Computed values

Task: estimate the PET-MAD-S 1.6 (machine-learned potential) result for In3PAsSb (space group Cm, #8) ((001) biaxial strain, ε = +2.25%).
Answer: volume 30.1 Å³/atom

Q: What does PBE give for TiMo2Co2Si3 (space group Cmcm, #63) (pressure: 6 GPa)?
A: The first-shell Mo bond distance (max.) is 3.131 Å and the volume change is -2.649 %.

Task: estimate the r2SCAN result for a 2D sheet of WMoSe4 (biaxially strained in plane by +2%).
Answer: VBM depth below vacuum 5.54 eV

Q: What does PBE give for La2Ru6SiGe3 (space group P-6m2) (-2.4% biaxial strain in the (0001) plane)?
A: The volume is 17.3 Å³/atom.

Task: estimate the PBEsol result for rock-salt NbC.
Answer: formation energy -0.64 eV/atom
As measured, it has a formation enthalpy of -140.7 kJ/mol (298 K).

Q: What does LAK give for PbSrTi2O6 (space group P4mm, #99) (lattice parameters set to BaSrTi2O6 values)?
A: The theoretical direct gap Eg,dir is 3.020 eV.

Q: What does RPBE give for B2 RuAl (space group Pm-3m, #221)?
A: The DOS within ~0.2 eV of EF is 0.828 states/eV per atom and the mean Fermi velocity ⟨vF⟩ is 5.353 10⁵ m/s.

Task: estimate the PBEsol result for TaSbV2O10 (space group P4, #75) ((001) biaxial strain, ε = +0.8%) (remark: doubtful).
Answer: harmonic average of the effective mass of holes over crystal directions 1.847 m_e

Task: estimate the SevenNet-l3i5 (machine-learned potential) result for Y2TiAlO6 (space group P4/mmm, #123).
Answer: VRH shear modulus G 76.04 GPa, Young's modulus (Voigt–Reuss–Hill average) 202.9 GPa, C11 310.8 GPa, C12 174.0 GPa, C13 122.7 GPa and C33 373.8 GPa

Task: estimate the rSCAN result for Hf3Ti2O10 (space group I4/mmm, #139).
Answer: volume 10.1 Å³/atom

Q: What does r2SCAN+D4 give for a 2D sheet of LuTlAsCl (remark: doubtful)?
A: The EA is 2.98 eV.

Task: estimate the PBEsol result for ThO2 (space group Fm-3m) (+1% biaxial strain in the (001) plane).
Answer: minimum optical phonon frequency ω_min at the Γ point (imaginary modes negative) 271.1 1/cm, mean electronic dielectric constant ε∞ 4.872, long-wavelength refractive index n∞ averaged over polarisation directions 2.207 and birefringence n∥ − n⊥ relative to the optic axis -0.018
When unstrained ThO2 (Fm-3m) is measured, the electronic permittivity is 4.7 (295 K, infrared ellipsometry). When unstrained ThO2 (thorianite, fluorite type, Fm-3m) is measured, the refractive index is 2.2 (at 589 nm, natural mineral, index varies).

Task: estimate the PBE result for Cs2O (space group R-3m, #166) (remark: doubtful).
Answer: harmonic average of the effective mass of holes over crystal directions 3.855 m_e

Q: What does GFN1-xTB (tight binding) give for Al4P3As (space group Amm2, #38) (+2.4% [010] uniaxial strain, lateral dimensions fixed)?
A: The E_strained − E_unstrained is 4.485 meV atom⁻¹ and the uniaxial tensile stress (negative in compression) is 2.656 GPa.

Q: What does r2SCAN give for zinc-blende MnN (space group F-43m, #216) ((110) biaxial strain, ε = +2%)?
A: The minimum optical phonon frequency ω_min at the Γ point (imaginary modes negative) is 478.7 1/cm.

Q: What does PBEsol give for Ba3Ti2O7 (space group Fmm2, #42) ((001) biaxial strain, ε = +2%)?
A: The avg. in-plane stress (+ = tension) is 4.731 GPa.